{"formula": "TiAu4", "sg": "No. 87", "case": "(110) surface, 9.1 Å film", "xc": "WC", "density of states within about 0.2 eV of the Fermi energy [states/eV per atom]": 0.725}
{"formula": "BeCo", "sg": "Pm-3m", "xc": "PBEsol", "average volume per atom [Å³ per atom]": 8, "experimental value": "volume = 8.85 Å³/atom (diffraction)"}
{"formula": "Al2NP", "sg": "No. 156", "case": "(11-20) surface, 8.7 Å film", "xc": "PBE", "IP [eV]": 5.1}
{"formula": "wurtzite CdTe", "sg": "P63mc", "case": "(10-10) surface, 7.9 Å film", "xc": "PBEsol", "average nearest-neighbor distance [angstrom]": 2.753, "film thickness (nucleus to nucleus) [angstrom]": 5.881, "minimum atomic pair distance r_min [angstrom]": 2.711}